Task: estimate the PW91 result for Ge$_{2}$SiN$_{4}$ [No. 6] ([010] axis strained uniaxially by +2%).
Answer: calculated minimum direct band gap 3.162 eV

Q: What does PET-OMat-S (machine-learned potential) give for NbTa$_{2}$N$_{3}$ [No. 194] (remark: without LO-TO splitting)?
A: The highest optical phonon frequency at Γ is 541 cm^-1.

Q: What does DFT-PBEsol give for NbBiSr$_{2}$O$_{6}$ [No. 87] (under 2.5 GPa pressure)?
A: The volume is 14.3 Å3/atom.

Task: estimate the DFT (r2SCAN) result for PtNiPdFe [No. 123] (+1.2% (001) biaxial strain).
Answer: total magnetic moment per atom 1.20 μ_B/atom

Q: What does DFT (r2SCAN) give for MgBaTe$_{2}$O$_{7}$ [No. 40] ([100] axis strained uniaxially by +3%)?
A: The volume is 14.3 Å3/atom.
Measurements on unstrained MgBaTe2O7 (Ama2) find a volume of 14.04 Å³/atom (296 K, diffraction).

Task: estimate the DFT-PBE result for CsH$_{2}$PO$_{4}$ [No. 11] (+1.5% (001) biaxial strain) (remark: doubtful).
Answer: m$_{h}$* (harmonic average over directions) 5.656 m_0

Task: estimate the DFT (r2SCAN) result for Ga$_{4}$Cu$_{4}$NiPt [No. 99] (remark: doubtful: it includes the strain energy of another functional's geometry).
Answer: heat of formation -0.12 eV atom⁻¹

Task: estimate the HSEsol result for NbNaO$_{3}$ [No. 221].
Answer: calculated minimum direct band gap 3.667 eV
In experiments on NbNaO3 (Pbcm), the smallest direct gap is 4.45 eV (295 K, spectroscopic ellipsometry).

Task: estimate the DFT-PBE result for ordered Ba$_{0.5}$Sr$_{0.5}$TiO$_{3}$ [No. 123].
Answer: lowest Γ-point phonon frequency excluding acoustic modes (imaginary reported as negative) -197.4 cm^-1, mean high-frequency relative permittivity 6.575 and long-wavelength refractive index n$_{∞}$ averaged over polarisation directions 2.564
In experiments on Ba0.5Sr0.5TiO3 (alloy, Pm-3m), the electronic permittivity is 5.43 (298 K, square of refractive index, film deposited at 25% OMR, refractive index squared) and the refractive index is 1.97 (film, at 800 nm).

Q: What does r2SCAN+rVV10 give for PbAs$_{2}$Se$_{2}$Te$_{2}$ [No. 166]?
A: The Voigt–Reuss–Hill shear modulus is 23.90 GPa, the E$_{VRH}$ is 59.09 GPa, the C$_{11}$ is 95.43 GPa, the C$_{12}$ is 22.40 GPa and the C$_{13}$ is 21.96 GPa.

Task: estimate the DFT-PBEsol result for TlAuGe [No. 186].
Answer: volume 21.9 Å3/atom

Q: What does EAM (force field) give for L21 AlFeCo$_{2}$?
A: The polycrystalline longitudinal sound velocity is 6.163 km/s, the transverse sound velocity v$_{t}$ of the polycrystalline aggregate is 3.087 km/s and the Θ$_{D}$ (elastic) is 448.4 K.

Task: estimate the PBEsol+U result for ordered Ta$_{0.5}$Nb$_{0.5}$AsO$_{5}$ [No. 6].
Answer: m$_{h}$* (harmonic average over directions) 1.709 m_0

Q: What does GW (G0W0@PBE) give for antifluorite Rb$_{2}$O?
A: The calculated minimum direct band gap is 3.366 eV.

Q: What does rigid-ion Morse (force field) give for ordered Ge$_{0.25}$Si$_{0.75}$O$_{2}$ [No. 65] (shear strain of +2.25% between the [010] and [001] directions)?
A: The strain-induced change in total energy is 1.454 meV per atom and the tangential stress is 2.419 GPa.

Task: estimate the DFT-PBEsol result for ordered Nb$_{0.5}$Ta$_{0.5}$C [No. 123].
Answer: heat of formation -0.67 eV atom⁻¹